Calculated properties

Sr2GaAsSe5 (space group Cmc21)
functional: r2SCAN+rVV10
magnitude of C_Q(As): 66.9 MHz
highest ν_NQR(As): 33.6 MHz

Li2SeO4·H2O (space group P21)
functional: r2SCAN shifted to the HSE06 gap
n(0): 1.56
ε_inf: 2.44
refractive index at 589 nm: 1.57
optical birefringence (λ → ∞): 0.023
Δn(589 nm): 0.023
ν_d: 61

YCu2In (space group Pmma)
functional: DFT (r2SCAN)
abs. cross section per particle volume (small sphere in water, 400–700 nm): 18 μm²/μm³
abs. cross section per particle volume (small sphere in water, 700–1350 nm): 6.1 μm²/μm³

Mn3Fe(PO4)4 (space group Cm)
functional: r2SCAN+U
average Bader charge of Mn: 1.94 e
average Bader charge of Fe: 2.03 e
average Bader charge of P: 3.88 e
average Bader charge of O: -1.46 e

Ca2Yb(BO3)2 (space group C2/m)
functional: hybrid DFT (HSE06)
calculated band gap E_g: 1.23 eV

CeRh2Si2 (space group I4/mmm)
functional: DFT (r2SCAN)
modulus of elasticity in shear: 93.0 GPa
Young modulus: 228 GPa
Poisson's coefficient ν: 0.22
density: 7.91 g/cc
bulk modulus under hydrostatic loading: 137 GPa
universal anisotropy index A^U: 0.33
experiment: bulk modulus 139 GPa (295 K, X-ray powder diffraction to 13 GPa)

C6H18CoHgN4S5Sb2 (space group P-1)
functional: r2SCAN+rVV10
electron effective mass: 39.00 mₑ

Ba2AgZn (space group Amm2)
functional: DFT (r2SCAN)
free-carrier plasma frequency: 3.14 eV
root-mean-square Fermi velocity: 4.06 ×10⁵ m/s
λ × ρ_0: 21.4 ×10⁻¹⁶ Ω m²
minimum unscreened plasma frequency: 2.51 eV
ω_p,max: 3.63 eV
resistivity × MFP along the best axis: 16.2 ×10⁻¹⁶ Ω m²